{"compound": "barium hexafluorogermanate (BaGeF₆)", "space_group": "R3̄m, No. 166", "method": "DFT (r2SCAN)", "self-trapping energy of the electron polaron [eV]": 1.66, "self-trapped electron level depth [eV]": 4.18, "barrier height E_hop for site-to-site electron hopping [eV]": 1.00}
{"compound": "double perovskite NbLuBa₂O₆", "system": "neutral Vac_O", "method": "hybrid DFT (HSE06)", "net magnetic moment of the vacancy supercell relative to the pristine supercell [Bohr magnetons]": 0.00}
{"compound": "Mg5Ag9", "space_group": "Cm", "system": "(010) surface", "method": "DFT (r2SCAN)", "surface energy γ [J/m^2]": 1.01}
{"compound": "iridium platinum germanide IrPt₆Ge", "space_group": "Fm3̄m, No. 225", "system": "(111) face", "method": "DFT (r2SCAN)", "surface energy γ [J/m^2]": 1.55}
{"compound": "NaAlSi", "space_group": "P4/nmm", "method": "DFT (r2SCAN)", "shear modulus μ [GPa]": 28, "Young's modulus [GPa]": 69}
{"compound": "TiTe2", "space_group": "P-31c", "method": "r2SCAN+rVV10", "formation enthalpy [eV atom⁻¹]": -0.81, "lab value": "TiTe2 (P-3m1): formation enthalpy -50.9 kcal/mol"}
{"compound": "Ga₃Te₂Se", "space_group": "Cmcm, No. 63", "method": "hybrid DFT (HSE06)", "theoretical lowest direct bandgap [eV]": 1.55, "theoretical E_g (with SOC) [eV]": 1.32, "lab value": "Ga3Te2Se (alloy, C2/m): band gap 1.78 eV (nanostructure, room-temperature photoluminescence)"}
{"compound": "Ni8Nb15WO48", "space_group": "P1", "method": "r2SCAN+U", "mass per unit volume [g/cc]": 5.80, "energy relative to competing phases [meV atom⁻¹]": 4}
{"compound": "In₃Zn₃As₄Te₂", "space_group": "P4̄m2, No. 115", "method": "r2SCAN+rVV10", "bulk elastic modulus [GPa]": 58}
{"compound": "Zn₂Cd₉Hg₉Te₄S₁₆", "space_group": "P2, No. 3", "method": "hybrid DFT (HSE06)", "theoretical lowest direct bandgap [eV]": 1.07, "theoretical E_g (with SOC) [eV]": 0.96}
{"compound": "LiAg2SbS4", "space_group": "Pmn21", "method": "DD-RSH-CAM with spin-orbit coupling", "theoretical bandgap difference (lowest direct − fundamental, DD-RSH-CAM) [eV]": 0.00}
{"compound": "CsLiZn12Al2", "space_group": "P-3m1", "method": "r2SCAN+rVV10", "shear modulus μ [GPa]": 25, "Young's modulus [GPa]": 66}
{"compound": "Ta6V13WS38", "space_group": "P-3", "method": "DFT (r2SCAN)", "remark": "the magnetic order is undecided", "magnetic moment [μB per atom]": 0.26}
{"compound": "Te₂₄O₄₉", "space_group": "P1, No. 1", "method": "r2SCAN+rVV10", "self-trapping energy E_ST of a hole [eV]": 1.13, "energy of the self-trapped hole level above the valence band maximum [eV]": 2.35}
{"compound": "copper magnesium oxide Cu₃Mg₁₆O₁₉", "space_group": "R3̄, No. 148", "method": "r2SCAN+U (on a learned potential's structures, which DFT didn't relax again where its forces were small, with any size correction from that potential's own relaxations)", "remark": "here with no correction for the supercell's size", "O vacancy migration barrier along the lowest-energy path [eV]": 2.65}
{"compound": "barium yttrium tin phosphide BaYSnP₃", "space_group": "Cmcm, No. 63", "method": "r2SCAN+rVV10", "mass per unit volume [g/cc]": 4.53, "energy relative to competing phases [meV atom⁻¹]": 102, "crystal binding energy relative to isolated atoms [eV atom⁻¹]": 4.49}